Computed values

- monoclinic Ta2O3(TeO3)2 (space group P21/c, no. 14): HSE calculated direct gap Eg^dir 4.71 eV, calculated Eg^SOC 4.57 eV, ρ 6.43 g/cm³, E_hull (compound itself excluded from the hull) -11 meV atom⁻¹
- rhombohedral Sr2La2O5 (space group R-3m, no. 166): r²SCAN net magnetic moment μ 0.00 μ_B/atom
- monoclinic PdP2 (space group C2/c, no. 15): r²SCAN calculated energy band gap 0.56 eV [measured: band gap 0.65 eV]
- rhombohedral Zr2Zn3Al (space group R-3m, no. 166): r²SCAN maximum on-site magnetic moment 0.54 Bohr magnetons, μ0M 0.00 T, absolute spin polarisation at the Fermi level 0.00 %, energy gain of the FM state over the most stable alternative spin configuration -5 meV per magnetic atom
- La4AuSi5O18 (space group P1): r²SCAN G 30 GPa, Young's modulus 79 GPa
- Nb2Sn (space group I4/mmm), (105) surface: r²SCAN work function Φ 4.07 eV
- monoclinic FeSiB (space group C2/m, no. 12): r²SCAN net magnetic moment μ 0.00 μ_B/atom
- tetragonal K2CuCl5 (space group I4mm, no. 107): r²SCAN+rVV10 formation enthalpy -1.46 eV per atom
- orthorhombic AgInTeSe (space group I212121, no. 24), neutral missing tellurium atom, tellurium-rich environment: r²SCAN+rVV10 energy of formation 1.93 eV
- orthorhombic Sc2TiO5 (space group Cmc21, no. 36): r²SCAN+rVV10 incompressibility 176 GPa
- orthorhombic InAl2N3 (space group Cmc21, no. 36): HSE06 with spin-orbit coupling where it matters, over all directions me* 0.29 m_0
- cubic Na3Os4O12 (space group Im-3, no. 204), (1 1 1) surface plane: r²SCAN+rVV10 specific surface energy 1.47 J/m2
- tetragonal NaMgN (space group P4/nmm, no. 129): HSE calculated energy band gap 1.86 eV
- tetragonal TaPd6Zn (space group P4/mmm, no. 123): r²SCAN G 76 GPa, Young's modulus 202 GPa
- tetragonal TiSn2O6 (space group P42/mnm, no. 136): a search for hops corrected in HSE06 (with a learned potential, which alone relaxed some or all structures) (remark: here with no correction for the supercell's size) V_O hopping barrier E_mig for the easiest percolating pathway at the HSE06 level 1.36 eV
- trigonal TmCuSe2 (space group P3m1, no. 156): r²SCAN+rVV10 mean atomic volume 22.1 Å^3/atom
- AgInAl4Se8 (space group C2): r²SCAN ρ 4.43 g/cm³, E_hull (compound itself excluded from the hull) 0 meV atom⁻¹, cohesive energy of the solid 3.73 eV per atom
- rock-salt MnN (space group Fm-3m, no. 225), (1 0 0) surface plane: r²SCAN (remark: on (100), O next to Mn, H to Mn and N) energy barrier for H2O dissociation from the molecularly adsorbed state (r²SCAN) 0.53 eV, Ea(H2O(g) dissociative adsorption, r2SCAN) 0.16 eV, H2O dissociation TS energy (r2SCAN) 0.159 eV
- monoclinic Al4GeO8 (space group C2/m, no. 12): HSE calculated energy band gap 5.99 eV
- triclinic Sr5Al10Si14O48 (space group P1, no. 1): HSE calculated energy band gap 6.19 eV
- α-MoO3 (space group Pnma, no. 62): r²SCAN+U calculated energy band gap 2.38 eV [measured: band gap 3.2 eV (orthorhombic alpha-MoO3)]
- monoclinic SrLaMgSbO6 (space group P21, no. 4): r²SCAN mean atomic volume 12.7 Å^3/atom
- Ta3C2 (space group P-3m1): r²SCAN mean atomic volume 12.8 Å^3/atom
- Al15Sn8WO32 (space group P1): r²SCAN ρ 4.26 g/cm³, cohesive energy of the solid 5.75 eV per atom